Computed values

| Formula | Symmetry | System | Functional | Volume per atom [Å3/atom] | expt. |
|---|---|---|---|---|---|
| intermetallic HfZrGa2 | C2 | - | PET-MAD-S 1.6 (machine-learned potential) | 19 | - |
| C5H5BrClN | Pca2_1 | at 1.5 GPa | r2SCAN+D3(BJ) | 11 | C5H5BrClN (Pca21) at ambient pressure: volume 12.89 Å³/atom (297 K, diffraction) |
| intermetallic YCu2AlGa | I4mm | at 5 GPa | vdW-DF2 | 18 | - |
| yttrium aluminum silicide YAlSi2 | P-3m1 | - | DFT (r2SCAN) | 20 | - |
| cadmium tin sulfide CdSnS2 | Pmmm | - | DFT (r2SCAN) | 22 | - |
| In3Ga4Sb3As4 | R3m | - | DFT (r2SCAN) | 28 | - |
| InSbSe4 | C2/m | - | rVV10 | 27 | - |
| thallium manganese tin fluoride Tl4MnSnF12 | R-3m | -1% biaxial strain in the (0001) plane | MACE-MPA-0 (machine-learned potential) | 20 | - |
| CsIBr2 | P63/mmc | - | DFT (r2SCAN) | 62 | - |
| RhCo5 | P-62m | - | DFT (r2SCAN) | 11 | - |
| intermetallic Mn2FePtNi8 | Cm | +0.8% biaxial strain in the (100) plane | PET-OMat-S (machine-learned potential) | 12 | - |
| GeBi4Se7 | P-3m1 | - | r2SCAN+rVV10 | 28 | - |